First-principles data

Compound & Symmetry & System & Theory & Remark & Result & measured \\
\hline
LaY2B6 & R-3m & +3% biaxial strain in the (0001) plane, other dimensions held & WC & - & computed band gap 0.00 eV & - \\
NiRhSi3Ge & P2_1/m & - & optPBE-vdW & doubtful: it includes the strain energy of another functional's geometry & heat of formation -0.25 eV/atom & - \\
MoWO6 & R3m & under biaxial strain of -1.5% in the (0001) plane & vdW-DF-C09 & - & effective mass of electrons 0.78 m₀ & - \\
SnSSe & P6_3mc & under biaxial strain of +3% in the (0001) plane & r²SCAN+D3(BJ) & - & computed band gap 0.88 eV & SnSSe (alloy, P-3m1): band gap 1.59 eV (nanostructure, diffuse reflectance) \\
Mg5Na & P6/mmm & in the unit cell of SrMg5 & SevenNet-l3i5 (machine-learned potential) & - & elastic stiffness c44 13.22 GPa; Poisson's ratio from the Hill-averaged bulk and shear moduli 0.274; polycrystalline P-wave velocity 5.213 km/s; isotropic aggregate VS 2.911 km/s; θD from the mean sound velocity 317.8 K & - \\
Y2Sc2InN5 & C2 & - & DFT (r2SCAN) & - & heat of formation -1.64 eV/atom & - \\
Fe5ZrTi4 & P4/mmm & - & DFT-LDA & - & heat of formation -0.47 eV/atom & - \\
Ni2Mg & Fd-3m & - & DFT (r2SCAN) & - & Poisson's ratio from the Hill-averaged bulk and shear moduli 0.281; polycrystalline P-wave velocity 6.173 km/s; isotropic aggregate VS 3.408 km/s; θD from the mean sound velocity 484.1 K & - \\